Simulation summary

PET-OMat-S (machine-learned potential) predicts that ZrPdNiAl (P-6m2, hexagonal) (remark: without LO-TO splitting) has a maximum zone-center phonon frequency (no LO-TO splitting) of 325 cm^-1. MACE-MPA-0 (machine-learned potential) gives HfRhAgSn (F-43m) (remark: without LO-TO splitting) a maximum zone-center phonon frequency (no LO-TO splitting) of 155 cm^-1. PET-OMat-S (machine-learned potential) predicts that MnPd3Ni12 (P4/mmm, tetragonal) (remark: without LO-TO splitting) has a maximum zone-center phonon frequency (no LO-TO splitting) of 274 cm^-1. GGA-PBEsol gives K4ThS4 (C2/m, monoclinic) (remark: without LO-TO splitting) a maximum zone-center phonon frequency (no LO-TO splitting) of 280 cm^-1. GGA-PBEsol gives wurtzite zinc sulfide (+3% (11-20) biaxial strain) (remark: without LO-TO splitting) a maximum zone-center phonon frequency (no LO-TO splitting) of 314 cm^-1. In experiments on unstrained ZnS (F-43m), the highest zone-centre phonon is 277 cm⁻¹ (Raman scattering at room temperature). MACE-MPA-0 (machine-learned potential) gives PbHfSiO5 (C2/c) (remark: without LO-TO splitting) a maximum zone-center phonon frequency (no LO-TO splitting) of 902 cm^-1. MACE-MPA-0 (machine-learned potential) predicts that Cu2GeSn3O6 (Cm, monoclinic) (remark: without LO-TO splitting) has a maximum zone-center phonon frequency (no LO-TO splitting) of 560 cm^-1. GGA-PBEsol gives ScCo2 (Fd-3m) (remark: without LO-TO splitting) a maximum zone-center phonon frequency (no LO-TO splitting) of 331 cm^-1. MACE-MPA-0 (machine-learned potential) gives Zr2NiPd (Pmc21) (remark: without LO-TO splitting) a maximum zone-center phonon frequency (no LO-TO splitting) of 176 cm^-1. SevenNet-l3i5 (machine-learned potential) predicts that La2Mn3ZnSn4 (P-4m2) (remark: not the ground state; without LO-TO splitting) has a maximum zone-center phonon frequency (no LO-TO splitting) of 185 cm^-1. GGA-PBEsol predicts that MoCoGaC (P-3m1, trigonal) (remark: without LO-TO splitting) has a maximum zone-center phonon frequency (no LO-TO splitting) of 683 cm^-1. r²SCAN+D3(BJ) gives C2H12F6N6Ti (C2/m, monoclinic) (at a pressure of 2 GPa) (remark: without LO-TO splitting) a maximum zone-center phonon frequency (no LO-TO splitting) of 3584 cm^-1. PET-OMat-S (machine-learned potential) gives Sr2La2CuW2O12 (R-3m, rhombohedral) (remark: without LO-TO splitting) a maximum zone-center phonon frequency (no LO-TO splitting) of 817 cm^-1. HISS gives EuMgAl3 (I-4m2, tetragonal) (remark: without LO-TO splitting) a maximum zone-center phonon frequency (no LO-TO splitting) of 376 cm^-1. DFT-LDA predicts that CuSnSb (F-43m, cubic) (remark: without LO-TO splitting) has a maximum zone-center phonon frequency (no LO-TO splitting) of 115 cm^-1. PET-OMat-S (machine-learned potential) gives Co4Pd5Ni (P2/m, monoclinic) (remark: without LO-TO splitting) a maximum zone-center phonon frequency (no LO-TO splitting) of 247 cm^-1. MACE-MPA-0 (machine-learned potential) predicts that Nb4Fe5Ge (P4/mmm, tetragonal) (remark: without LO-TO splitting) has a maximum zone-center phonon frequency (no LO-TO splitting) of 238 cm^-1. GGA-PBEsol predicts that Nb8Cd (I4/mmm, tetragonal) (remark: without LO-TO splitting) has a maximum zone-center phonon frequency (no LO-TO splitting) of 233 cm^-1. HSE06+D3(BJ) gives ReW3Se7Te (P3m1, trigonal) (remark: without LO-TO splitting) a maximum zone-center phonon frequency (no LO-TO splitting) of 328 cm^-1. PET-OMat-S (machine-learned potential) predicts that Mn2RuGaN (P4/mmm, tetragonal) (remark: without LO-TO splitting) has a maximum zone-center phonon frequency (no LO-TO splitting) of 587 cm^-1. PET-OMat-S (machine-learned potential) predicts that FeHf2Si2 (P4/mbm, tetragonal) (remark: without LO-TO splitting) has a maximum zone-center phonon frequency (no LO-TO splitting) of 440 cm^-1. MACE-MPA-0 (machine-learned potential) gives Ti5N4 (I4/m, tetragonal) (remark: without LO-TO splitting) a maximum zone-center phonon frequency (no LO-TO splitting) of 586 cm^-1. GGA-PBEsol gives ZrFe2In (P4/mmm, tetragonal) (remark: without LO-TO splitting) a maximum zone-center phonon frequency (no LO-TO splitting) of 255 cm^-1. PET-OMat-S (machine-learned potential) gives Ta3Hf3GeSi2 (P-62m, hexagonal) (remark: without LO-TO splitting) a maximum zone-center phonon frequency (no LO-TO splitting) of 370 cm^-1.